| Compound | Symmetry | Case | Theory | Remark | Result | measured |
|---|---|---|---|---|---|---|
| europium strontium titanium oxide (EuSrTi2O6) | No. 123 | - | DFT (PBEsol) | - | lattice constant a 3.887 Å; lattice constant c 7.773 Å; density 6.097 g/cm³; mean distance to the nearest neighbour 2.100 Å | - |
| Al2As3In2Sb | No. 160 | - | GFN1-xTB (tight binding) | - | lowest optical phonon at the zone centre (negative if imaginary) -37.00 cm⁻¹ | - |
| ordered Si0.5Ge0.5 | No. 156 | - | LAK | - | computed smallest direct gap 1.272 eV | - |
| LuCuBiI | P3m1 | - | mBJ | doubtful: the gap is so narrow that the bands may be inverted | hole mass (harmonic mean over directions) 0.353 m_e | - |
| GaBAs2 | R3m | - | DFT (LDA) | - | computed band gap 0.31 eV | - |
| niobium dioxide | No. 141 | -0.5% biaxial strain in the (001) plane | DFT (PBE) | - | volume 11.9 Å³ per atom | unstrained NbO2 (I41/a): volume 11.72 Å³/atom (diffraction) |
| WMoTe4 | P-3m1 | +0.8% biaxial strain in the (0001) plane | rev-vdW-DF2 | - | strain normal to the (0001) plane -0.407 % | - |
| GaAlN2 | P3m1 | - | DFT (r2SCAN) | - | hole mass (harmonic mean over directions) 0.721 m_e | - |
| In2SeS | P-6m2 | -1.5% biaxial strain in the (0001) plane | PBE+D3(BJ) | - | strain normal to the (0001) plane 1.027 % | - |
| gallium aluminum oxide (GaAlO3) | No. 161 | +1% uniaxial strain along [1-100] | hybrid DFT (HSE06) | - | computed band gap 5.72 eV | GaAlO3 (alloy, R-3c): band gap 6.45 eV (film, XPS energy-loss onset) |
| NiAs-type chromium antimonide | No. 194 | started as P63/mmc | revPBE | - | density of states within about 0.4 eV of the Fermi level 0.557 states/eV per atom; spin polarisation near the Fermi level 35.83 %; largest spin moment on one atom 2.858 μB | ordered moment 2.7 μB (for Cr, 298 K, neutron diffraction) |
| CuFPSn | No. 123 | - | DFT (PBEsol) | - | lowest optical phonon at the zone centre (negative if imaginary) -102.3 cm⁻¹ | - |
| Al4As7In4Sb | No. 6 | -1% biaxial strain in the (001) plane | DFT (PBE) | - | computed band gap 0.28 eV | - |
| vanadium chromium oxide (V3CrO8) | No. 12 | +3% biaxial strain in the (100) plane, other dimensions held | PET-OMat-S (machine-learned potential) | - | energy relative to the unstrained cell 25.51 meV/atom; mean in-plane stress, positive in tension 12.82 GPa | - |
| boron nitride | No. 187 | +1.5% biaxial strain in the (0001) plane | GFN1-xTB (tight binding) | doubtful | electron effective mass 1.55 electron masses | - |
| strontium hafnium tin oxide (Sr2HfSnO6) | No. 87 | - | DFT (PBEsol) | - | static dielectric constant 23.8 | - |
| MoS3SeW | No. 156 | - | DFT (PBEsol) | - | computed band gap 0.71 eV | - |
| yttrium silver germanide (YAgGe) | No. 189 | - | DFT (PBEsol) | - | volume 19.9 Å³ per atom | - |
| defect chalcopyrite zinc thiogallate | - | - | DFT (PBEsol) | - | electron effective mass 0.22 electron masses | - |
| copper indium diselenide | No. 160 | - | DFT (PBEsol) | - | volume 24.0 Å³ per atom | CuInSe2 (I-42d): volume 24.26 Å³/atom (diffraction) |
| ordered Cd0.75Zn0.25Cl2 | - | nanosheet | RPBE | - | electron affinity 3.24 eV | - |
| La5Pb3 intermetallic | No. 193 | - | DFT (r2SCAN) | - | density of states within about 0.4 eV of the Fermi level 0.871 states/eV per atom | - |
| indium nitride | No. 194 | - | hybrid DFT (HSE06) | doubtful: it includes the strain energy of another functional's geometry | energy relative to the wurtzite structure 399.2 meV/atom | - |
| 2H-zinc sulfide | - | - | DFT (PBEsol) | - | computed smallest direct gap 1.949 eV | band gap 3.91 eV (2H, 2 K, gap at Gamma) |